[r2SCAN meta-GGA] Al5 Rh6 Ta1 (Cmmm): mean atomic volume = 13.8 A^3/atom
[DFT (PBEsol)] Sc5Sb4S (Immm), -2.4% uniaxial strain along [010]: density of states N(E) averaged over approximately E_F ± 0.2 eV = 0.274 states/eV per atom, strain-induced change in total energy = 8.011 meV per atom, uniaxial stress σ (positive in tension) = -4.753 GPa
[DD-PBE0] Ra1 S1 Sr1 Te1 (Cm): theoretical bandgap energy = 2.77 eV
[HSE06 hybrid DFT] Br1 F2 Na1 (R3̄m), (0001)-plane biaxial strain: -3.6%, cell clamped out of plane: absorption edge at α = 10 μm⁻¹ = 6.725 eV, optical reflectivity at a wavelength of 589 nm = 5.063 %, real part of the complex refractive index at 589 nm = 1.581, 589 nm extinction coefficient = 0.000, real part of the complex refractive index at 193 nm = 1.994, 193 nm extinction coefficient = 0.027
[DFT-LDA] Bi1 Ge1 Te2 Zr2 (P4̄m2): enthalpy of formation = -0.72 eV/atom
[r2SCAN-L] BeCd3S4 (I-42m): mean atomic volume = 22.2 A^3/atom
[MACE-MPA-0 (machine-learned potential)] PuSi2 (P6/mmm) (remark: not the ground state): mean atomic volume = 18.5 A^3/atom; vs measured: PuSi2 (I41/amd): volume 17.99 Å³/atom (diffraction)
[DFT (PBEsol)] Fe4 Ge4 Hf1 Sr1 (C2/m): enthalpy of formation = -0.31 eV/atom
[GAM] Hg4 S1 Te3 (P4̄3m), under biaxial strain of +1.5% in the (001) plane: strain-induced change in total energy = 1.286 meV per atom, ⟨σ_∥⟩ (tension positive) = 0.444 GPa
[vdW-DF] In4Ga2Se5S (P3m1), at 4 GPa: average electron effective mass = 0.10 mₑ
[DFT-LDA] Mo3 O12 W1 (Cm), under biaxial strain of +2% in the (001) plane (remark: doubtful): average electron effective mass = 1.14 mₑ
[DFT-LDA] Bi1 N2 U2 (I4/mmm): density of states N(E) averaged over approximately E_F ± 0.2 eV = 1.806 states/eV per atom, electron spin polarization in an energy window around E_F = 96.29 %, maximum spin magnetic moment on a single atom = 1.173 μ_B
[SOGGA] Mg2 N3 Nb1 (C2/c): theoretical lowest direct band-gap energy E_dir = 1.998 eV
[WC] Ba2 In1 Te4 (P2₁/m), under biaxial strain of +3% in the (001) plane: density of states N(E) averaged over approximately E_F ± 0.4 eV = 0.153 states/eV per atom
[DFT (PBEsol)] Fe4Co (C2/m): net magnetization = 2.26 Bohr magnetons per atom
[EAM (force field)] Co1 Fe1 Ni2 Pd4 (P4mm) (remark: without LO-TO splitting): ω_max(Γ) = 253 cm-1